formula & symmetry & system & theory & result & measured \\
\hline
LiRuO$_{2}$ & C2/m & - & DFT (r2SCAN) & ρ 6.29 g cm⁻³; E$_{hull}$ (compound itself excluded from the hull) 86 meV per atom; cohesive energy per atom 4.82 eV/atom & - \\
yttrium pyrogermanate(01$\bar{1}$) surface & P$\bar{1}$ & - & DFT (r2SCAN) & γ$_{surf}$ 1.01 J m-2 & - \\
Pd$_{12}$Cu$_{6}$Te & R$\bar{3}$ & - & hybrid DFT (HSE06) & theoretical electronic band gap 0.00 eV & - \\
chalcopyrite BeGeAs$_{2}$ & - & - & hybrid DFT (HSE06) & ε$_{∞}$ 10.58; frequency of the lowest-lying optic mode at the zone centre 107 cm⁻¹; ω$_{max}$(Γ) with LO–TO splitting 559 cm⁻¹ & - \\
Ba$_{6}$Pd$_{2}$Ag & P$\bar{3}$1m & - & DFT (r2SCAN) & ρ 4.48 g cm⁻³; E$_{hull}$ (compound itself excluded from the hull) 18 meV per atom; cohesive energy per atom 2.93 eV/atom; electronic DOS g(E$_{F}$) 0.57 per eV per atom & - \\
BWO & Pca2$_{1}$ & temperature: 300 & Boltzmann equation in r2SCAN & directionally averaged lattice thermal conductivity κ$_{L}$ at 300 K from the r2SCAN phonon BTE 1.96 W/(m K); lattice thermal conductivity along the least conductive direction at 300 K (BTE, r2SCAN) 1.22 W/(m K); κ$_{L}$ anisotropy (max/min) at 300 K from the r²SCAN phonon BTE 1.96; mean relative spectral width of the phonon modes at 300 K from Boltzmann transport theory at the r²SCAN level 4.11 %; relative coherence contribution to the lattice thermal conductivity at 300 K (BTE, r2SCAN) 30.15 % & - \\
TlCuPSe3 & P21/c & - & perturbation theory (r2SCAN) & ε$_{inf}$ specified in the AMSET settings 8.4 & - \\
SmPdIn & P$\bar{6}$2m & - & DFT (r2SCAN) & r2SCAN resistivity of a square wire of width 8 nm at 300 K, including any spin-orbit correction 48.4 micro-ohm cm; electron transport relaxation time τ$_{tr}$ at 300 K (Drude model, r2SCAN, incl. any SOC correction) 5.7 fs; resistivity due to phonon scattering at 77 K, calculated with Ziman's formula 14.22 micro-ohm cm; plasma frequency (r2SCAN, with any SOC correction) 3.53 eV; r2SCAN phonon-limited temperature coefficient of resistivity α at 300 K with any correction for spin-orbit coupling 0.344 % per K; resistivity anisotropy ρ$_{max}$/ρ$_{min}$ (r2SCAN, with any spin-orbit correction) 2.36 & - \\
CuGa$_{3}$As$_{2}$Te$_{2}$ & P$\bar{4}$m2 & - & DFT (r2SCAN) & r2SCAN Boltzmann-transport lattice thermal conductivity κ$_{l}$ along the best-conducting direction at 300 K 15.29 W/(m K) & - \\
hexaindium heptasulfide & P2$_{1}$/m & temperature: 800 & PET-MAD & CTE anisotropy Δα (max − min over a, b and c) between 300 K and 800 K, from MD using a universal MLIP 3.8 ppm/K & - \\
olivine FePO4 & Pnma & - & r2SCAN+U & bulk elastic modulus 61 GPa & FePO4 (P3121): bulk modulus 24.2 GPa (high-pressure neutron powder diffraction) \\
Mn$_{7}$Fe & Im$\bar{3}$m & - & DFT (r2SCAN) & atomic volume 13.7 Å3/atom & - \\
SrMg3SiN4 & Cm & - & hybrid DFT (HSE06) & enthalpy of formation -0.93 eV/atom & - \\
Ba$_{2}$YGaTe$_{5}$ & Cmc2$_{1}$ & - & r2SCAN+rVV10 & enthalpy of formation -1.55 eV/atom & - \\
KNa2P & Pmmn & - & HSEsol & enthalpy of formation -0.33 eV/atom & - \\
Cu$_{6}$InO$_{8}$ & Fm$\bar{3}$m & - & DFT (r2SCAN) & enthalpy of formation -0.91 eV/atom & - \\
Au$_{3}$Cd$_{5}$ & I4/mcm & - & DFT (r2SCAN) & atomic volume 19.8 Å3/atom & volume 19.25 Å³/atom (diffraction) \\
LiBiPd2O4 & P4/nmm & (001) surface & DFT (r2SCAN) & γ$_{surf}$ 0.67 J m-2 & - \\
La$_{3}$SbO$_{3}$ & C2/m & - & r2SCANh & ε(0) 26.1 & - \\
1T-platinum(IV) sulfide & - & - & r2SCAN+rVV10 & enthalpy of formation -0.44 eV/atom & formation enthalpy -108.8 kJ/mol, or -0.3759 eV/atom \\
tetragonal lithium indium oxide & - & - & an optimally tuned hybrid with spin-orbit coupling & theoretical electronic band gap 4.36 eV & optical gap 4.0 eV (from a Tauc plot, at an unstated temperature, by diffuse reflectance, on a powder) \\
thorium nitride bromide & P4/nmm & - & r2SCAN, of the electrons alone, at long wavelengths & optical anisotropy Δn 0.246; n 2.319 & - \\
NbW$_{4}$(010) surface & C2/m & - & DFT (r2SCAN) & γ$_{surf}$ 3.29 J m-2 & - \\
YIr$_{2}$O$_{6}$ & P$\bar{3}$1m & - & DFT (r2SCAN) & thermal-conductivity-weighted median phonon mean free path at 300 K from r2SCAN BTE calculations 33.0 nm; four-phonon scattering fraction for heat-carrying modes at 300 K from the Boltzmann transport equation with r2SCAN 3.0 % & - \\
Na$_{2}$Sr$_{2}$Si$_{5}$O$_{13}$ & P$\bar{1}$ & - & DFT (r2SCAN) & ε$_{elec}$ from r2SCAN 2.50 & - \\
La$_{4}$GaTe$_{3}$ & P2/c & - & DFT (r2SCAN) & ρ 6.16 g cm⁻³; E$_{hull}$ (compound itself excluded from the hull) 6 meV per atom; cohesive energy per atom 4.75 eV/atom; electronic DOS g(E$_{F}$) 0.37 per eV per atom & - \\
antiperovskite Y$_{3}$AlC & - & - & DFT (r2SCAN) & enthalpy of formation -0.53 eV/atom & - \\
tantalum ditelluride & P6$_{3}$/mmc & - & DFT (LDA) & enthalpy of formation -0.33 eV/atom & - \\
Pd$_{2}$In$_{3}$(11$\bar{2}$0) surface & P$\bar{3}$m1 & - & DFT (r2SCAN) & γ$_{surf}$ 0.93 J m-2 & - \\
NaCd3 & Fm-3m & - & r2SCAN+rVV10 & enthalpy of formation -0.07 eV/atom & - \\
Tl3TaO4 & Imm2 & - & HSE06, on the structure from r2SCANh & HSE06 electronic dielectric constant 4.40 & - \\
Ag2InGaTe4 & I-4 & (102) surface & DFT (r2SCAN) & γ$_{surf}$ 0.32 J m-2 & - \\